First-principles data

Calculations on NaAlTe2 (I4/mcm) with DD-r²SCANH with spin-orbit coupling yield a computed VBM–CBM gap of 2.37 eV.
Calculations on Pb8Sn7TaTe16 (Cm) with HSE06 yield a computed VBM–CBM gap of 0.00 eV.
With r²SCAN, against HSE06's band edges, we obtain for a Cu interstitial in LaNb$_7$O$_{12}$ (P2$_1$/c) a donor transition level below the conduction band minimum of 0.21 eV, an acceptor CTL w.r.t. VBM of 1.00 eV and a depth of the defect's deepest level from the nearer band edge of 0.21 eV.
Calculations on Mo$_2$BC (Cmcm) with r²SCAN yield a bulk modulus B$_0$ of 333 GPa.
With r²SCAN, we obtain for the Ba$_7$Cr(O$_2$)$_8$(010) surface (Cm) (remark: perhaps lowered by a distortion) a γ$_{surf}$ of 0.37 J m⁻².
Calculations on Zr$_{15}$RuO$_{32}$ (P1) with r²SCAN yield a net magnetization of 0.00 μB/atom.
Calculations on HfZr$_5$C$_6$ (C2/m) with r²SCAN yield a bulk modulus B$_0$ of 233 GPa.
Calculations on Bi3Ta13O36 (P1) with r²SCAN yield a mean atomic volume of 12.8 Å^3/atom.
Calculations on Bi$_{17}$In$_6$GaO$_{36}$ (P1) with r²SCANh yield a computed minimum direct band gap of 3.37 eV, a computed energy gap including spin-orbit interaction of 3.08 eV, a calculated density of 8.35 g/cm³ and an energy relative to competing phases of 76 meV atom⁻¹.
With an estimate of Ce³⁺'s light (r²SCAN+U ΔSCF and a learned potential's force constants), we obtain for BaGd2Si3O10 (P21/m) an estimated Ce³⁺ Stokes shift of 0.34 eV and an estimated FWHM of each of the two Ce³⁺ emission bands at 300 K of 234 meV.
Calculations on BiMgCrO$_5$ (P2$_1$/c) with HSE06 yield a computed minimum direct band gap of 1.98 eV and a computed energy gap including spin-orbit interaction of 1.91 eV.
With r²SCAN, we obtain for Co$_3$Al$_2$Si (P$\bar{3}$m1) a bulk modulus B$_0$ of 208 GPa.